Computed values

PBE+D4 gives Bi2O2Se in I4/mmm ((001) plane strained biaxially by +0.75%) an electron effective mass m* of 0.15 mₑ. Experimentally, unstrained Bi2O2Se (body-centred tetragonal, I4/mmm) has an electron mass of 0.14 m_e (single crystal, in the basal plane, 10 K, ARPES). DFT-PBEsol gives BeZnS2 in P3m1 (+1% axial strain in the [0001] direction) an electron effective mass m* of 0.47 mₑ. DFT-PBE gives antifluorite Rb2S in Fm-3m an electron effective mass m* of 0.34 mₑ. GLLB-SC gives GaBPSb in P3m1 (+1% biaxial strain in the (0001) plane) (remark: doubtful) an electron effective mass m* of 0.36 mₑ. DFT-PBE predicts that TlYS2 in R-3m (on the lattice of KYS2) has an electron effective mass m* of 0.72 mₑ. vdW-DF-C09 gives B2NP in I-42d (+1.5% biaxial strain in the (110) plane) an electron effective mass m* of 0.34 mₑ. GFN1-xTB (tight binding) gives CuAg3I4 in P-43m an electron effective mass m* of 0.30 mₑ. PW91 predicts that antifluorite Na2Te has an electron effective mass m* of 0.21 mₑ. DFT-PBEsol predicts that CsInSe2 in I4/mcm has an electron effective mass m* of 0.22 mₑ. WC predicts that β-cristobalite SiO2 in I-42d (+1% axial strain in the [001] direction) has an electron effective mass m* of 0.56 mₑ. Measurements on SiO2 (amorphous) find an electron mass of 0.5 m_e (film, tunnelling effective mass, thermally grown thin oxide, Fowler-Nordheim tunnelling). DFT-PBEsol gives LiGaSe2 in I-42d an electron effective mass m* of 0.23 mₑ. DFT-PBEsol predicts that ordered ZnS0.5Te0.5 in R3m (-1% axial strain in the [0001] direction) has an electron effective mass m* of 0.11 mₑ. mBJ predicts that beta-SrCN2 ((0001) plane strained biaxially by -0.8%) has an electron effective mass m* of 0.85 mₑ. TPSS predicts that RbICl2 in R-3m has an electron effective mass m* of 1.07 mₑ. DFT-PBEsol predicts that calcite-type ScBO3 in R-3c has an electron effective mass m* of 1.42 mₑ. mBJ predicts that ZnSiN2 in P3m1 (+1% biaxial strain in the (0001) plane) has an electron effective mass m* of 0.30 mₑ. DFT-PBE gives zinc blende InP in F-43m (-3% axial strain in the [001] direction) an electron effective mass m* of 0.04 mₑ. When unstrained InP (F-43m) is measured, the electron mass is 0.077 m_e (conductivity). PBE+D3(BJ) gives hexagonal Na3Sb in P6_3/mmc an electron effective mass m* of 0.08 mₑ. SCAN predicts that CsCl-type RbI has an electron effective mass m* of 0.30 mₑ. In experiments on RbI (Fm-3m), the electron mass is 0.72 m_e (polaron mass, low temperature, cyclotron resonance). DFT-PBE predicts that chalcopyrite ZnGeP2 in I-42d (remark: doubtful) has an electron effective mass m* of 0.35 mₑ. DFT-PBE gives zinc blende CdTe ((001) plane strained biaxially by -2.4%) an electron effective mass m* of 0.05 mₑ. Experiment gives unstrained CdTe (F-43m) an electron mass of 0.11 m_e (298 K). LAK predicts that ringwoodite (Mg2SiO4) (ε = +2.4% along [001], all other strain components zero) has an electron effective mass m* of 0.39 mₑ. vdW-DF-C09 predicts that ordered Sc0.5In0.5N in R3m has an electron effective mass m* of 0.20 mₑ. GLLB-SC gives BN in F-43m (-2% biaxial strain in the (001) plane) an electron effective mass m* of 0.39 mₑ.